Simulation summary

According to PET-OMat-S (machine-learned potential), Ge₂NPO (space group Cc) has a volume per atom of 17.1 Å3/atom.
At the PBE level, Pt2RuNiGe4 (space group Pm) (at 1.5 GPa) shows a volume per atom of 15.5 Å3/atom.
At the PBE level, BiAlO₃ (space group R3̄) shows a volume per atom of 16.0 Å3/atom.
According to PBEsol, ScInGa₂O₆ (space group P3m1) has a volume per atom of 11.6 Å3/atom.
According to r²SCAN+D3(BJ), InGaSe₂ (space group R3m) (ε_[11̄00] = +1.5%, uniaxial) has a volume per atom of 27.0 Å3/atom.
According to PBE, Nb₂AlC MAX phase (space group P6₃/mmc) (under biaxial strain of -3% in the (112̄0) plane) has a volume per atom of 14.1 Å3/atom.
At the LDA level, Zn₂SSe (space group R3m) shows a volume per atom of 20.5 Å3/atom.
According to PET-OMAD-S (machine-learned potential), GeSc₂SeTe₃ (space group Imm2) has a volume per atom of 26.6 Å3/atom.
According to PBEsol, FeZn13 (space group C2/m) has a volume per atom of 13.7 Å3/atom. As measured, it has a volume of 14.66 Å³/atom (293 K, diffraction).
At the PBE level, Sn₂STe (space group P4/mmm) (P = 0.5 GPa) shows a volume per atom of 29.0 Å3/atom.
At the LDA level, Ni₂GeSi (space group P2₁) shows a volume per atom of 11.6 Å3/atom.
According to MACE-MPA-0 (machine-learned potential), MnZnO₂ (space group P3m1) (ε_[11̄00] = -0.8%, uniaxial) (remark: not the ground state) has a volume per atom of 13.2 Å3/atom.
According to MACE-MPA-0 (machine-learned potential), β-HCrO₂ (space group Pmn2₁) (remark: not the ground state) has a volume per atom of 8.2 Å3/atom. Experimentally, it has a volume of 7.82 Å³/atom (diffraction).
At the PET-MAD-S 1.6 (machine-learned potential) level, Re (space group P6₃/mmc) shows a volume per atom of 14.7 Å3/atom.
According to PBE, Ga4SnO8 (space group C2/m) (+4.5% biaxial strain in the (100) plane) has a volume per atom of 12.5 Å3/atom.
According to LDA, Sm₂YCdZn₄ (space group R3̄m) has a volume per atom of 20.4 Å3/atom.
According to AM05, AuCu₅Sn₆ (space group P3̄m1) has a volume per atom of 18.9 Å3/atom.
According to PBE+U, ScMn₄AlO₇ (space group P6₃/mmc) has a volume per atom of 12.7 Å3/atom.
At the PET-OMAD-S (machine-learned potential) level, Rh₅B₄ (space group P6₃/mmc) (ε_[112̄0] = -1.5%, uniaxial) shows a volume per atom of 10.5 Å3/atom. In experiments on unstrained Rh5B4 (P63/mmc), the volume is 10.72 Å³/atom (diffraction).
At the PW91 level, CdCu₃O₄ (space group P3m1) (remark: doubtful) shows a volume per atom of 12.8 Å3/atom.
At the PBEsol level, cubic PbTiO3 (space group Pm-3m) (started as Pm-3m) shows a volume per atom of 12.0 Å3/atom. In experiments on PbTiO3 (P4mm), the volume is 12.62 Å³/atom (298 K, diffraction).
At the AM05 level, alpha-CdSO₄ (space group Pmn2₁) (under biaxial strain of +3% in the (001) plane) shows a volume per atom of 12.8 Å3/atom. Measurements on unstrained CdSO4 (Pmn21) find a volume of 12.12 Å³/atom (diffraction).
According to PET-MAD-S 1.6+D3(BJ) (machine-learned potential), AlPS₄ (space group P4̄2c) has a volume per atom of 24.2 Å3/atom. When AlPS4 (P222) is measured, the volume is 23.99 Å³/atom (diffraction).
At the PBEsol level, InGaN₂ (space group P4̄m2) (under biaxial strain of +1% in the (001) plane) shows a volume per atom of 13.4 Å3/atom.